Computed values

HSE06+D3 run on In7GaSe4S4 (P3m1), pressurized to 2 GPa finished: length of lattice vector a = 3.860 Å, c lattice constant = 32.24 Å, D_calc = 5.259 g/cm^3, mean NN distance = 2.537 Å, minimum first-shell coordination distance d_min of Se = 2.591 Å, longest Se–neighbour distance in the first coordination sphere = 2.595 Å
HSE06+D3 run on C4H4O2 (P21), pressurized to 1.5 GPa finished: length of lattice vector a = 3.643 Å, lattice parameter b = 6.865 Å, c lattice constant = 7.519 Å, D_calc = 1.520 g/cm^3, mean NN distance = 1.124 Å, minimum first-shell coordination distance d_min of O = 1.012 Å; vs measured: C4H4O2 (P21): a = 3.942, b = 7.11, c = 7.878 Å (single crystal, 298 K, single-crystal X-ray diffraction, on the paper's own axes)
DFT-PBEsol run on FeTi2S4 (F-43m), under biaxial strain of +1.5% in the (111) plane finished: length of lattice vector a = 9.924 Å, D_calc = 3.805 g/cm^3, mean NN distance = 2.274 Å, minimum first-shell coordination distance d_min of S = 2.197 Å, longest S–neighbour distance in the first coordination sphere = 2.453 Å, strain component in the direction normal to (111) = -1.439 %; vs measured: unstrained FeTi2S4 (heideite, C2/m): density 3.95 g/cm³
PBE+U run on SrAgCoF6 (Cc) finished: length of lattice vector a = 5.744 Å, lattice parameter b = 10.01 Å, c lattice constant = 10.03 Å, angle between the a and c axes of the conventional cell = 90.10 degrees